When unstrained GaP (zincblende, F-43m) is measured, the band gap is 2.25 eV (300 K). GaP (biaxial ε∥ = +1.2%, (001) plane) was studied in GW (G₀W₀@PBE), where its calculated Eg equals 1.9 eV.
Within r²SCAN+rVV10+SOC, AlHf2N4Nb (I-4m2) (remark: doubtful: it includes the strain energy of another functional's geometry) is found to have a formation energy per atom of -1.5 eV/atom.
Within PBEsol, fcc Ca (Fm-3m) is found to have an electronic DOS in a window of about ±0.2 eV centered on the Fermi energy of 1.286 states/eV per atom, an average Fermi velocity of 3.621 10⁵ m/s, an orientationally averaged unscreened plasma frequency of 4.129 eV and a direction-averaged resistivity scaling figure of merit (ρ0λ) of 11.72 10⁻¹⁶ Ω m².
Measurements on KO3Br (R3m) at ambient pressure find a volume of 16.95 Å³/atom (diffraction). KO3Br (R3m) (at 4.5 GPa) was studied in SevenNet-l3i5 (machine-learned potential), where its cell volume per atom equals 16 Å³ per atom.